Calculated properties

When Fe2PtNi (space group Pmmm) (on the lattice of Fe2PtPd) is calculated with DFT-PBEsol, the magnetization M is 1.68 Bohr magnetons per atom.
We ran DFT-PBE on Mg3ZnO4 (space group P4/mmm) and found that its volume is 9.7 Å^3/atom.
When BaSrTi2O6 (space group P4/mmm) (-1.5% uniaxial strain along [001]) is calculated with DFT-PBEsol, the avg. transverse strain εT is 0.380 %.
We ran PBE0@PBE on MgCdSSe (space group P3m1) (+2.4% uniaxial strain along [11-20]) and found that its calculated Eg^dir is 3.285 eV.
We ran PBE+D3(BJ) on W3MoS8 (space group No. 187) ((0001) in-plane biaxial strain of -1.5%) and found that its volume is 17.0 Å^3/atom.
We ran DFT (LDA) on TiSn2SSe5 (space group No. 156) and found that its min. optical phonon freq. at Γ (imag. as negative) is 23.23 1/cm.
We ran DFT-PBE on rutile niobium(IV) oxide and found that its density of states N(E) averaged over approximately EF ± 0.2 eV is 0.538 states/eV per atom.
We ran HSE06@PBE on a 2D sheet of Sn4S5Se3 (biaxially strained in plane by +4.8%) (remark: doubtful) and found that its IP is 6.98 eV.
When In4PAs2Sb (space group No. 38) (under +4.5% shear between [001] and [100]) is calculated with DFT-PBEsol, the average nearest-neighbor distance is 2.613 Å, the minimum first-shell distance around As is 2.612 Å and the first-shell As bond distance (max.) is 2.691 Å.
When HgInGaTe4 (space group Aem2) is calculated with DFT (r2SCAN) (remark: doubtful: it includes the strain energy of another functional's geometry), the formation enthalpy is -0.36 eV atom⁻¹.
We ran DFT-PBE on Al2PAs (space group P3m1) (+3.6% shear strain between [1-100] and [0001]) and found that its calculated band gap Eg is 1.68 eV.
We ran DFT-PBEsol on NiCuIn2 (space group C2/m) and found that its Cu-site bond length averaged over the 10 nearest neighbours is 2.642 Å.
We ran vdW-DF-C09 on BiSbSeTe2 (space group R3m) and found that its formation enthalpy is -0.26 eV atom⁻¹.
When AgLaO2 (space group No. 141) is calculated with DFT-PBE, the mass density is 6.783 g/cc, the average nearest-neighbor distance is 2.432 Å, the lattice parameter a is 4.733 Å, the c lattice constant is 12.19 Å and the La-site bond length averaged over the 6 nearest neighbours is 2.450 Å.
When AlBSb2 (space group No. 12) is calculated with DFT (r2SCAN), the density of states N(E) averaged over approximately EF ± 0.2 eV is 0.091 states/eV per atom.
In experiments on unstrained ZnSe (zincblende, F-43m), the band gap is 2.7 eV (298 K). When cubic zinc monoselenide ((001) in-plane biaxial strain of +2.4%) is calculated with PBEsol0, the calculated band gap Eg is 2.49 eV.
When Hf5ZrN6 (space group No. 10) is calculated with DFT-PBE, the density of states N(E) averaged over approximately EF ± 0.4 eV is 0.288 states/eV per atom.
We ran DFT-PBEsol on LiBaP (space group No. 187) and found that its formation enthalpy is -0.89 eV atom⁻¹.
When MgZn2Se3 (space group Imm2) is calculated with DFT-PBEsol, the min. optical phonon freq. at Γ (imag. as negative) is 63.14 1/cm, the mean clamped-ion dielectric constant is 6.346 and the isotropically averaged refractive index n(λ → ∞) is 2.519.
When CdCuO2 (space group No. 115) is calculated with PET-OMat-S (machine-learned potential), the volume is 12.4 Å^3/atom.
We ran r2SCAN+D3(BJ) on Sn2HfS6 (space group P-3m1) and found that its hole effective mass mh* harmonically averaged over directions is 1.056 m_e.
Experimentally, CoPd (alloy, Fm-3m) has a saturation moment per atom of 1.165 μB (magnetic induction). We ran DFT-PBEsol on CoPd (space group No. 59) and found that its magnetization M is 1.06 Bohr magnetons per atom.
We ran rev-vdW-DF2 on WMo3S4Te4 (space group No. 6) ((001) in-plane biaxial strain of -3%) and found that its volume is 20.8 Å^3/atom.
We ran DFT (r2SCAN) on LaTaO2S2 (space group No. 166) and found that its calculated Eg^dir is 1.032 eV.